Calculated properties

Calculations on rhombohedral AgBe₂AlO₄ [R3̄m] with a calculation of effective masses (r2SCAN on HSE06's structure, without spin-orbit coupling) yield an absolute VBM offset between spin channels of 0.00 eV.
With r2SCAN, we obtain for orthorhombic Zn₂ScTi₂NbO₁₀ [Pbcm] a bulk elastic modulus of 175 GPa.
Calculations on the orthorhombic zirconium monoarsenide (111) surface [Cmcm] with r2SCAN yield a surface energy σ of 0.81 J m⁻².
Calculations on rhombohedral RuPd [R3̄m] with r2SCAN yield a density of 12.12 g/cm^3, an atomisation energy per atom of 5.13 eV per atom and a DOS at the Fermi level of 0.872 per eV per atom.
With r2SCAN+U, we obtain for monoclinic rhodium vanadate [P2₁] a computed bandgap energy of 0.50 eV.
With PBEsol, we obtain for triclinic Na₂Ni₃O₇ [P1̄] a V/N of 10.9 Å³ per atom.
Calculations on Zr₆Ni₁₆Si₇ G-phase with r2SCAN yield a bulk elastic modulus of 205 GPa.
Calculations on Hf2Zr2Hg2C3 [P-3m1] with r2SCAN yield a density of 11.26 g/cm^3, an energy relative to competing phases of 13 meV/atom, an atomisation energy per atom of 6.14 eV per atom and a DOS at the Fermi level of 0.30 per eV per atom.
Calculations on wolframite-type magnesium tungstate [P2/c] with r2SCAN yield an E_form of -2.65 eV per atom. Experimentally, it has a formation enthalpy of -1517 kJ/mol (298 K, Kubaschewski's thermochemical tables).
With r2SCAN, we obtain for trigonal Na₂Zr₆O₆N₃ [P3̄1m] a V/N of 13.0 Å³ per atom.
With r2SCAN, we obtain for the hexagonal YCo₅ (202̄1) surface [P6/mmm] a surface energy σ of 2.08 J m⁻².
With r2SCAN+rVV10, we obtain for tetragonal ordered HgGe₀.₅Si₀.₅P₂ [I4̄] a V/N of 26.8 Å³ per atom.
Calculations on anorpiment (arsenic trisulfide) [P1̄] with HSE06 yield a computed minimum direct band gap of 2.89 eV. When As2S3 (phase not stated) is measured, the smallest direct gap is 2.9 eV (single crystal, optical absorption and reflectivity).
Calculations on cubic FeRh₂Cu [Fm3̄m] with r2SCAN yield a density of 10.41 g/cm^3, an energy relative to competing phases of 53 meV/atom, an atomisation energy per atom of 4.94 eV per atom and a DOS at the Fermi level of 0.74 per eV per atom.
Calculations on orthorhombic Sc₃As₂Se [Immm] with r2SCAN yield a bulk elastic modulus of 90 GPa.
Calculations on orthorhombic LuScMg₄Rh₄ [Amm2] with r2SCAN yield a density of 6.80 g/cm^3, an energy relative to competing phases of 122 meV/atom, an atomisation energy per atom of 4.26 eV per atom and a DOS at the Fermi level of 0.37 per eV per atom.
Calculations on the triclinic Na₃CuAl₄O₈ (011) surface [P1] with r2SCAN yield a surface energy σ of 1.31 J m⁻².
Calculations on cubic KBiSe₂ [Fd3̄m] with r2SCAN+rVV10 yield a computed bandgap energy of 1.71 eV. In the lab, KBiSe2 (R-3m) shows a band gap of 1.09 eV (powder, diffuse reflectance).
Calculations on orthorhombic Co₂Ge₃SbO₁₂ [Cmm2] with r2SCAN+U yield a V/N of 9.5 Å³ per atom.
With r2SCAN, we obtain for trigonal Cu₃Zn₂Al [P3̄m1] an E_form of -0.16 eV per atom.
With r2SCAN, we obtain for the (001) surface of Zr8N5 [P-4m2] a surface energy σ of 1.66 J m⁻².
With r2SCAN+U, we obtain for monoclinic PdTi₁₁O₂₄ [P2] a V/N of 10.3 Å³ per atom.
With r2SCAN, we obtain for hexagonal Ti₃Au₃C₂ [P6₃/mmc] a density of 11.25 g/cm^3, an energy relative to competing phases of -7 meV/atom, an atomisation energy per atom of 5.63 eV per atom and a DOS at the Fermi level of 0.34 per eV per atom.
With HSE06, we obtain for CsIr4Al3Ge [P4/nmm] a computed bandgap energy of 0.00 eV.
With r2SCAN, we obtain for tetragonal CsIr₂Al₉ [I4₁/amd] a shear modulus of elasticity of 61 GPa and an elastic modulus of 149 GPa.
Calculations on orthorhombic Li₂GeSe₃ [Cmc2₁] with r2SCAN+rVV10 yield a shear modulus of elasticity of 13 GPa and an elastic modulus of 33 GPa.
With r2SCAN, we obtain for monoclinic lutetium carbodiimide [C2/m] a shear modulus of elasticity of 53 GPa and an elastic modulus of 138 GPa.
With r2SCAN, we obtain for LaRhSn [P-62m] a bulk elastic modulus of 100 GPa.
Calculations on orthorhombic Ni₅PtN₂ [Cmmm] with r2SCAN yield an E_form of 0.03 eV per atom.
With r2SCAN+rVV10, we obtain for hexagonal CsScTe₂ [P6₃/mmc] an E_form of -1.49 eV per atom.
Calculations on trigonal HgTe₂ [P3₂21] with r2SCAN+rVV10 yield a computed bandgap energy of 1.04 eV.
Calculations on trigonal Sc₂MoC₂Cl [P3̄m1] with r2SCAN yield a V/N of 13.6 Å³ per atom.